Computed values

According to PET-OMAD-S (machine-learned potential), CsCl-type nickel monoaluminide (uniaxial strain ∥ [111]: +2%) has a mean atomic volume of 11.9 A^3/atom. Experiment gives unstrained NiAl (Pm-3m) a volume of 11.96 Å³/atom (diffraction).
According to PET-OMat-S+D3(BJ) (machine-learned potential), AlIn₃NSb₃ in #160 has a mean atomic volume of 27.3 A^3/atom.